CH4P2S in P21212, pressure: 0.5 GPa / r²SCAN+D3(BJ) / mean atomic volume: 14.5 A^3/atom
BaSrZrTiO6 in F-43m, +4.5% uniaxial strain along [001] / PBEsol+U / mean atomic volume: 13.7 A^3/atom
KHSeO3 in P-1 / PBEsol / mean atomic volume: 14.0 A^3/atom
In2B2PAs3 in Cm, -1.5% biaxial strain in the (010) plane / PBEsol / mean atomic volume: 19.0 A^3/atom
C18H4Cl4As4S4 in P-1 / r²SCAN+D3(BJ) / mean atomic volume: 15.9 A^3/atom
In6P3BiSb2 in P3m1 / r2SCAN / mean atomic volume: 30.8 A^3/atom
R-Nb2O5, +2% (010) biaxial strain / r2SCAN / mean atomic volume: 14.4 A^3/atom; vs measured: unstrained Nb2O5 (C2/m): volume 14.64 Å³/atom (diffraction)
Zr2Se3 in R-3 / PBEsol / mean atomic volume: 22.6 A^3/atom